tetragonal PdRuMn6N2 in P4/mmm, +1.5% biaxial strain in (001), no Poisson relaxation | PBEsol (remark: doubtful) | calculated electronic band gap: 0.00 eV
rhombohedral NiCo3Si4 in R3 | PBEsol | ΔHf: -0.69 eV per atom
hexagonal Mo3TaS8 in P-6m2, -0.5% (0001) biaxial strain | r²SCAN+D3(BJ) | density of states within about 0.4 eV of the Fermi energy: 0.164 states/eV per atom | total energy per atom referenced to zero strain: 0.785 meV/atom | average in-plane stress (tensile positive): -1.444 GPa
cubic AuLi2Ge in F-43m, under 4.5 GPa | r2SCAN | density of states within about 0.2 eV of the Fermi energy: 0.236 states/eV per atom | avg. Fermi velocity vF: 10.39 10⁵ m/s
CdTe, in the HgTe lattice | HSE06+D3(BJ) | calculated minimum direct band gap: 1.514 eV; vs experiment: unstrained CdTe (F-43m): band gap = 1.4 eV (298 K, direct)
hexagonal WSi2 in P6222, -4.5% biaxial strain in (0001), no Poisson relaxation | PBEsol | calculated electronic band gap: 0.17 eV; vs experiment: WSi2 (hexagonal, P6222): band gap = 0.4 eV (film, from temperature dependence of resistivity, resistivity versus temperature)
hexagonal Ti5Ge3 in P63/mcm, -3% (11-20) biaxial strain | MACE-MPA-0 (machine-learned potential) | cell volume per atom: 15.6 Å3/atom; vs experiment: unstrained Ti5Ge3 (P63/mcm): volume = 16.06 Å³/atom (diffraction)
RuPbGeTaO6 in F-43m | PBE | crystal density: 8.582 g/cc | nearest-neighbor distance averaged over all atoms: 2.160 angstrom | unit-cell edge length a: 7.985 angstrom | mean distance d_avg of the 6 nearest atoms from the Ru site: 2.000 angstrom
PbSb2O6 in P-31m, +1.6% biaxial strain in the (10-10) plane | rev-vdW-DF2 | effective mass of electrons: 0.38 m_e
hexagonal TaAsCl in P-6m2, P-6m2 configuration, 0% heteroatomic pairs | PBE+D3(BJ) | density of states within about 0.4 eV of the Fermi energy: 0.489 states/eV per atom | E − E(P-6m2 order, 33% unlike pairs): -85.58 meV/atom
α-SnO in P4/nmm | PBEsol+D3(BJ) | softest optical mode frequency at q = 0 (negative if unstable): 118.3 cm^-1
rhombohedral Ga4InN5 in R3m, +3% (0001) biaxial strain | PBEsol | effective mass of electrons: 0.10 m_e
A-site-ordered perovskite Co2LaBaO6 in P4/mmm | r2SCAN | ΔHf: -2.23 eV per atom
rhombohedral B2NP in R3m, -1.6% (0001) biaxial strain | GFN1-xTB (tight binding) | total energy per atom referenced to zero strain: 7.071 meV/atom | average in-plane stress (tensile positive): -8.186 GPa
violarite (FeNi2S4) in Fd-3m, -1.5% biaxial strain in the (111) plane | CHGNet 0.3.0 (machine-learned potential) | total energy per atom referenced to zero strain: 2.113 meV/atom | average in-plane stress (tensile positive): -1.480 GPa
FeCoPtNi in Pmmm, -2% uniaxial strain along [010] | LDA | density of states within about 0.2 eV of the Fermi energy: 0.764 states/eV per atom | spin polarization around the Fermi energy: -29.48 % | highest spin magnetic moment among all atomic sites: 2.788 Bohr magnetons | total energy per atom referenced to zero strain: 2.616 meV/atom | uniaxial normal stress (compression negative): -3.441 GPa
β-AlCo | PBEsol | density of states within about 0.2 eV of the Fermi energy: 0.406 states/eV per atom
orthorhombic AlGaMgO4 in Imma, [100] axis strained uniaxially by -2.4% | PBE0@PBE | calculated minimum direct band gap: 6.587 eV
WTiSe2Te2 in P-6m2 | PBEsol | calculated electronic band gap: 0.00 eV
Mo2SSe3, two-dimensional (2D) nanosheet, +4% uniaxial strain along the shortest lattice vector | Stillinger-Weber (force field) | softest optical mode frequency at q = 0 (negative if unstable): 124.2 cm^-1
orthorhombic PtFe2Dy2Si5 in Ibam | PBE | ΔHf: -0.74 eV per atom
L10 CuAu in P4/mmm | EAM (force field) | cell volume per atom: 14.1 Å3/atom; vs experiment: volume = 14.39 Å³/atom (diffraction)
trigonal AgLi2HF2 in P-3m1, -0.75% (0001) biaxial strain | PBEsol | strain perpendicular to the (0001) plane: 0.374 %
cubic Ga4Co in Im-3m | LDA | density of states within about 0.4 eV of the Fermi energy: 0.702 states/eV per atom | frequency of the highest optical mode at Γ in the computed cell: 326.8 cm^-1